Calculated properties

* IrW3Ti4Si8 (Pm), uniaxial strain ε = +3% along [010]: PBEsol a-axis lattice constant 5.853 Å, unit-cell edge length b 4.085 Å, c 9.548 Å, crystal density 8.438 g/cm³, average nearest-neighbor distance 2.483 Å, minimum first-shell distance around Ir 2.501 Å
* Mo3WO12, sheet, +1% in-plane uniaxial strain perpendicular to the shortest lattice vector: PBEsol (remark: doubtful) electron affinity χ 8.00 eV
* In3Al2GaSe6, sheet: PBEsol+D3(BJ) (remark: doubtful) electron affinity χ 4.13 eV
* BiKTe2 (R-3m): PBEsol0 calculated lowest direct bandgap 2.332 eV
* lead(II) oxide (PbO), sheet, under an in-plane biaxial strain of -1%: HSE06@PBE calculated energy band gap 3.61 eV
* Ag3KSe2 (C2/m), +3% (010) biaxial strain: PBE volume 25.9 Å3/atom [experiment: unstrained Ag3KSe2 (C2/m): volume 23.98 Å³/atom (diffraction)]
* Hf2P (P-62m): PBEsol volume 17.4 Å3/atom
* AlIn3P4 (Cm), uniaxial strain ε = -0.8% along [001]: CHGNet 0.3.0 (machine-learned potential) strain energy per atom 0.144 meV atom⁻¹, uniaxial stress σ (positive in tension) -0.213 GPa
* Pd3Co2Fe2 (I4mm): PBE crystal density 9.833 g/cm³, average nearest-neighbor distance 2.558 Å, a-axis lattice constant 2.731 Å, c 24.85 Å, average distance from the Pd site to its 12 nearest neighbors 2.725 Å
* SiGe (Pm), +0.8% uniaxial strain along [010]: PW91 (remark: doubtful: the gap is so narrow that the bands may be inverted) directionally averaged hole effective mass (harmonic mean) 0.140 mₑ
* Sc2AlN3 (P-3m1): LDA (remark: doubtful: it includes the strain energy of another functional's geometry) ΔEf -2.29 eV/atom
* 2H-zinc sulfide, uniaxial strain ε = -1.5% along [1-100]: PBE lowest q = 0 optical phonon frequency ν_opt (minus sign if imaginary) 67.80 cm-1, ε∞ (isotropic average) 5.847, static refractive index n(0) averaged over directions 2.418 [experiment: unstrained ZnS (phase not stated): electronic permittivity 5.1 (square of refractive index), refractive index 2.356 (298 K)]
* fluorite-type cobalt disilicide, at 6 GPa: PBE density of states within about 0.2 eV of the Fermi energy 0.340 states/eV per atom, mean Fermi speed 7.513 10⁵ m/s
* Ti2LaKO6 (Amm2): r2SCAN calculated energy band gap 2.48 eV
* SiPS3, sheet: PBE average nearest-neighbor distance 2.133 Å, geometric thickness (center to center of the outermost atoms) 3.514 Å, a-axis lattice constant 6.281 Å, average distance from the Si site to its 6 nearest neighbors 2.804 Å
* Ga4Ti5 (P63/mcm), -1.6% (0001) biaxial strain: r2SCAN a-axis lattice constant 7.698 Å, c 5.447 Å, crystal density 6.157 g/cm³, average nearest-neighbor distance 2.621 Å, minimum first-shell distance around Ga 2.590 Å, distance from Ga to its farthest first-shell neighbor 2.812 Å [experiment: unstrained Ga4Ti5 (Ga4Ti5 type, P63/mcm): a = 7.861, c = 5.452 Å]